Task: estimate the HSE12s result for a (010)-oriented surface of SrCa₃Ge₂ [No. 26] (film 9.0 angstroms in thickness).
Answer: calculated E_g (direct) 0.322 eV

Q: What does DFT-HSE06 give for a (11-20)-oriented surface of MgPb₄S₂Se₃ [No. 160] (film 8.3 angstroms in thickness) (remark: doubtful: the cells may differ in a second way, such as a distortion that only some of them made, so their differences needn't come from the stated change)?
A: The calculated E_g (direct) is 2.253 eV.

Q: What does HISS give for the (010) surface of WAlO4 [P21/c] (9.0 Å film) (remark: doubtful)?
A: The calculated E_g (direct) is 0.584 eV.

Task: estimate the rev-vdW-DF2 result for TiSn₄S₈Se₂ [No. 12] (remark: doubtful: the gap is so narrow that the bands may be crossed or inverted).
Answer: calculated E_g (direct) 0.622 eV

Task: estimate the HSEsol result for a sheet of ScInS₃ [No. 11] (1L nanosheet).
Answer: calculated E_g (direct) 3.050 eV and harmonic mean of the directional hole effective masses 0.440 mₑ

Task: estimate the rev-vdW-DF2 result for Bi₂Se₂Te [No. 71].
Answer: calculated E_g (direct) 0.459 eV
In the lab, Bi2Se2Te (alloy, R-3m) shows a band gap of 0.25 eV (ARPES at 10-80 K).

Task: estimate the HSE06@PBE result for BiSb₃SeTe₅ [No. 8].
Answer: calculated E_g (direct) 0.425 eV

Q: What does GAM give for the (001) surface of TlCO2H [Pnna] (5.8 Å film)?
A: The calculated E_g (direct) is 2.826 eV.

Task: estimate the vdW-DF-cx result for a sheet of Mo₂Se₃Te [No. 12] (N = 2 layers).
Answer: calculated E_g (direct) 1.313 eV
Experimentally, Mo2Se3Te (alloy, P63/mmc) has an optical gap of 1.42 eV (1 layer, photoluminescence peak).

Task: estimate the rVV10 result for aluminium chloride (AlCl₃) [No. 148].
Answer: calculated E_g (direct) 5.112 eV

Task: estimate the MGGAC result for a (100)-oriented surface of MgCdSSe [No. 31] (film 10.4 angstroms in thickness).
Answer: calculated E_g (direct) 3.320 eV

Task: estimate the sX-LDA result for Ga₅As₄Sb [No. 82].
Answer: calculated E_g (direct) 0.896 eV